DFT results

LAK gives wurtzite BeO in P6_3mc (remark: without LO-TO splitting) a top optical phonon of 897 cm⁻¹. As measured, BeO (P63mc) has a highest zone-centre phonon of 1097 cm⁻¹ (bromellite, Raman).
B3LYP predicts that delta′-LiAl3 in Pm-3m has a bulk modulus of 58 GPa.
revPBE+D3 predicts that Cd3As2 in I4_1/acd has an energy of formation of 0.02 eV per atom. Experimentally, Cd3As2 (I41/acd) has a formation enthalpy of -41.84 kJ/mol (tetragonal, 298 K).
revTPSS predicts that MgFe2O4 in Imma (remark: in the model cell's axes, which needn't be the real crystal's) has an elastic constant C11 of 264 GPa, an elastic constant C12 of 110 GPa, an elastic constant C13 of 128 GPa, an elastic constant C33 of 238 GPa, an elastic constant C44 of 81.2 GPa and an elastic constant C66 of 56.9 GPa.
BLYP predicts that Li3NiCoMnO6 in C2 has a calculated least direct gap of 0.95 eV.
HSEsol predicts that triclinic CuWO4 in P-1 (remark: in its own antiferromagnetic order) has a net moment of 0.00 μB per atom.
r2SCANh gives Ni3Si in Pm-3m a volume of 10.3 Å³ per atom.
DFT-PBE predicts that zinc-blende ZnS in F-43m has a bulk modulus of 69 GPa. Experiment gives it a bulk modulus of 78 GPa (cubic, polycrystal, 293 K).
HSE06+D3 predicts that rutile MgF2 in P4_2/mnm has an isotropic shear modulus of 55.4 GPa, an isotropic Young's modulus of 142 GPa, an isotropic Poisson's ratio of 0.279, an elastic constant C11 of 145 GPa, an elastic constant C12 of 97.7 GPa and an elastic constant C13 of 66.6 GPa. Experimentally, it has a shear modulus of 54.7 GPa, a Young's modulus of 142 GPa (293 K), a Poisson's ratio of 0.269, a C11 of 140.8 GPa (single crystal, 300 K), a C12 of 87 GPa (tetragonal, single crystal, 298 K) and a C13 of 64.17 GPa (single crystal, 300 K).
AM05 gives orthorhombic SnS in Pnma a volume of 23.8 Å³ per atom. In the lab, it shows a volume of 24.19 Å³/atom (diffraction).
optB86b-vdW predicts that C40 TaSi2 in P6_422 has a lattice constant a of 4.794 Å and a lattice constant c of 6.586 Å. In the lab, it shows a = 4.773, c = 6.552 Å (CrSi2 type).
DFT-PBE predicts that 8H hexagonal perovskite LiBa4Ta3O12 has a lattice constant a of 5.839 Å and a lattice constant c of 19.293 Å. In experiments on it, a = 5.802, c = 19.085 Å (8H perovskite).
DFT-PBEsol predicts that NbRh3 in Pm-3m has a lattice constant a of 3.846 Å. When it is measured, a = 3.865 Å (L1_2).
optB88-vdW gives USi3 in Pm-3m a volume of 16.7 Å³ per atom. When USi3 (Pm-3m) is measured, the volume is 16.44 Å³/atom (diffraction).
DFT (r2SCAN) gives WOCl4 in I4 an energy of formation of -1.38 eV per atom. Measurements on it find a formation enthalpy of -161.7 kcal/mol.
revPBE gives BaTm2ZnO5 in Pnma a lattice constant a of 12.358 Å, a lattice constant b of 5.726 Å and a lattice constant c of 7.115 Å. In the lab, it shows a = 12.258, b = 5.684, c = 7.01 Å (diffraction, on the paper's own axes).
DD-r2SCANH with spin-orbit coupling gives olivine-type Cd2GeO4 (geometry optimized with r2SCAN) a calculated band gap of 3.97 eV. In experiments on it, the band gap is 3.15 eV (powder, photoelectrolysis spectra).
CAM-B3LYP gives CsCeCdSe3 in Cmcm (based on the r²SCAN-rVV10 crystal structure) a calculated band gap of 5.71 eV. As measured, CsCeCdSe3 (Cmcm) has a band gap of 2.4 eV (orthorhombic).
r2SCAN+D4 gives wolframite-type MnWO4 a spin moment of Mn of 4.07 μB. Measurements on it find an ordered moment of 4.6 μB (for Mn, at a low temperature, by neutron powder diffraction, on a polycrystal).
DFT (LDA) gives MnTiO3-I (remark: without LO-TO splitting) a top optical phonon of 627 cm⁻¹. When it is measured, the highest zone-centre phonon is 684 cm⁻¹ (ilmenite, ceramic, 300 K, Raman spectroscopy).
PET-OMat (a learned potential that was trained on PBE), at its own relaxed structure and not DFT's gives CrCl2 in Pnnm an energy of formation of -0.94 eV per atom. Experiment gives CrCl2 (Pnnm) a formation enthalpy of -94.5 kcal/mol (orthorhombic, 298 K).
HSE06, corrected for spin-orbit coupling predicts that TlBiS2 in R-3m has a calculated band gap of 0.42 eV. As measured, TlBiS2 (R-3m) has a band gap of 0.4 eV.
r2SCANh gives cubic NaClO3 a static permittivity of 5.0. In experiments on it, the static permittivity is 5.76 (single crystal, constant stress).
optB86b-vdW predicts that cubic EuF2 has an isotropic shear modulus of 30.3 GPa, an isotropic Young's modulus of 79.9 GPa, an isotropic Poisson's ratio of 0.318, an elastic constant C11 of 116 GPa, an elastic constant C12 of 51.6 GPa and an elastic constant C13 of 51.6 GPa. In the lab, EuF2 (Fm-3m) shows a shear modulus of 30.79 GPa (fluorite, single crystal, 300 K, Hill average of single-crystal constants, ultrasonic pulse), a Poisson's ratio of 0.294 (fluorite, 300 K, Hill average, ultrasonic pulse), a C11 of 121.6 GPa (fluorite, single crystal, 77 K, ultrasonic) and a C12 of 43.4 GPa (fluorite, single crystal, 300 K, ultrasonic).
evGW0 predicts that double perovskite Ba2MgWO6 (geometry optimized with r2SCAN) has a calculated band gap of 5.05 eV.
B3LYP gives rock-salt SmTe (explicit 4f valence electrons) a net moment of 3.00 μB per atom.
PET-MAD (a learned potential that was trained on r2SCAN), at its own relaxed structure and not DFT's gives D022 TaAl3 in I4/mmm a volume of 15.6 Å³ per atom. As measured, it has a volume of 15.75 Å³/atom (293 K, diffraction).
r2SCAN0 predicts that tetragonal rutile SnO2 has an elastic constant C33 of 490 GPa, an elastic constant C44 of 110 GPa and an elastic constant C66 of 223 GPa. When it is measured, the C33 is 449.6 GPa (cassiterite (rutile structure), 298 K), the C44 is 103.1 GPa (single crystal, 300 K) and the C66 is 207.4 GPa (single crystal).
HSE06, corrected for spin-orbit coupling predicts that Dy4GaSbS9 in Aea2 has an energy of formation of -1.72 eV per atom.
rVV10 gives vacancy-ordered double perovskite Rb2SnBr6 a lattice constant a of 10.670 Å. In experiments on it, a = 10.6 Å (J1_1 (K2PtCl6 type), diffraction).
rVV10 predicts that CePt in Cmcm has a volume of 24.6 Å³ per atom. Experiment gives CePt (Cmcm) a volume of 23.78 Å³/atom (diffraction).
DFT-PBEsol predicts that cubic Ag2WO4 has a lattice constant a of 9.274 Å. Experimentally, Ag2WO4 (Fd-3m) has a = 9.35 Å (powder).